| Crystal | Space group | System | measured | Functional | Remark | Result |
|---|---|---|---|---|---|---|
| HfTiGeSi3 | C2 | - | - | HSE06 hybrid DFT | - | density of states within about 0.2 eV of the Fermi level 0.276 states/eV per atom |
| AgGaSe2 | P-4m2 | - | AgGaSe2 (I-42d): formation enthalpy -239.4 kJ/mol, or -0.6203 eV/atom (298 K, EMF) | HSE06 hybrid DFT | - | energy of formation -0.5 eV/atom |
| LiKSO4 | I-4 | - | LiKSO4 (P63): volume 14.12 Å³/atom (diffraction) | r²SCAN+D4 | - | volume 16 Å³/atom |
| hexagonal HfB2 | - | - | - | rSCAN | - | density of states within about 0.2 eV of the Fermi level 0.091 states/eV per atom |
| PtAg3 | Pm-3m | - | - | PET-OMAD-S (machine-learned potential) | - | volume 16 Å³/atom |
| ClF | P21/c | at 4.5 GPa | - | r²SCAN+D3(BJ) | - | lowest optical phonon at the zone centre (negative if imaginary) 87.28 cm⁻¹ |
| LaAu4In2 | I4/mmm | - | - | r2SCAN meta-GGA | - | resistivity from phonons at 300 K (in the basal plane) 24.84 μΩ cm; resistivity from phonons at 300 K (along c) 27.88 μΩ cm; electron-phonon coupling constant λ 0.454; electrons' mean free path at 300 K 7.385 nm |
| Ag4SnSb | P4mm | - | - | GGA-PBEsol | - | density of states within about 0.4 eV of the Fermi level 0.305 states/eV per atom |
| CoSn2 | Fm-3m | - | - | SCAN+rVV10 | - | density of states within about 0.2 eV of the Fermi level 0.546 states/eV per atom; mean Fermi velocity 5.991 10⁵ m/s |
| ordered PtSi0.75Ge0.25 | Pm | -3% uniaxial strain along [001] | - | WC | - | computed band gap 0.0 eV |
| SnSc4S7 | P-3m1 | - | - | vdW-DF2 | - | energy of formation -1.8 eV/atom |
| V3In | Pm-3n | at 6 GPa | - | r2SCAN meta-GGA | without LO-TO splitting | top optical phonon 263 cm-1 |
| SrPbF4 | R-3m | - | - | GGA-PBEsol | - | energy of formation -3.2 eV/atom |
| TlAlPAs | Cc | - | - | PET-OMat-S (machine-learned potential) | - | shear modulus (Hill average) 30.84 GPa; Young's modulus (Hill average) 78.30 GPa; Poisson's ratio (Hill average) 0.270; longitudinal speed of sound in a polycrystal 4.231 km/s; transverse speed of sound in a polycrystal 2.376 km/s; elastic Debye temperature 267.0 K |
| Ti4CuAg | P4/mmm | on the lattice of Ti4AuAg | - | GGA-PBEsol | - | resistivity from phonons at 300 K (in the basal plane) 45.49 μΩ cm; resistivity from phonons at 300 K (along c) 42.23 μΩ cm; electron-phonon coupling constant λ 0.358; electrons' mean free path at 300 K 4.562 nm |
| ZrTeHI | R3m | - | - | SevenNet-0+D3(BJ) (machine-learned potential) | - | bulk modulus 34 GPa |
| BaCaAg2AsP | C2/m | - | - | GGA-PBEsol | - | shear modulus (Hill average) 35.54 GPa; Young's modulus (Hill average) 89.12 GPa; highest zone-centre vibration of the computed cell 273.3 cm⁻¹; energy of mixing from BaCaAg2As2 and BaCaAg2P2 in the P-3m1 structure 1.774 meV/atom; Poisson's ratio (Hill average) 0.254; longitudinal speed of sound in a polycrystal 4.251 km/s |
| SbPO4 | Cmcm | - | - | r²SCAN+D3(BJ) | - | static permittivity 39 |
| CaSbNO2 | Ima2 | - | - | HSE06 hybrid DFT | - | energy of formation -1.3 eV/atom |
| ScAl2N3 | P-6m2 | +1.5% uniaxial strain along [1-100] | - | r2SCAN meta-GGA | - | volume 11 Å³/atom |
| Co3Al2Ge | Cmmm | - | - | PBEsol+SOC | - | net moment 0.2 μB/atom |
| YMn2Hg | R3m | - | - | GGA-PBEsol | doubtful | net moment 0.1 μB/atom |
| B2 TiRu | - | -4.5% uniaxial strain along [111] | - | OFR2 | - | density of states within about 0.2 eV of the Fermi level 0.237 states/eV per atom; mean Fermi velocity 7.332 10⁵ m/s; energy relative to the unstrained cell 25.89 meV/atom; uniaxial stress, positive in tension -13.11 GPa |
| La2ScZn | P4mm | - | - | GGA-PBEsol | - | volume 26 Å³/atom |